Simulation summary

At the r2SCAN+rVV10 level, BaTeCl (#64) shows a density ρ of 4.67 g/cm³, a formation energy with respect to competing phases of 13 meV per atom and a cohesive energy of 4.23 eV atom⁻¹.
At the r2SCAN+rVV10 level, MgBe3Se4 (#38) shows a shear modulus G of 36 GPa and a modulus of elasticity of 92 GPa.
At the r2SCAN level, the (103) face of Li2Ga2SiTe2S4 (#122) shows a surface energy γ of 0.39 J/m².
According to r2SCAN+rVV10, SnS (#198) has a calculated minimum direct band gap of 1.87 eV. Experiment gives SnS (alpha-SnS, orthorhombic Pnma) a smallest direct gap of 1.39 eV (single crystal, 27 K, spectroscopic ellipsometry).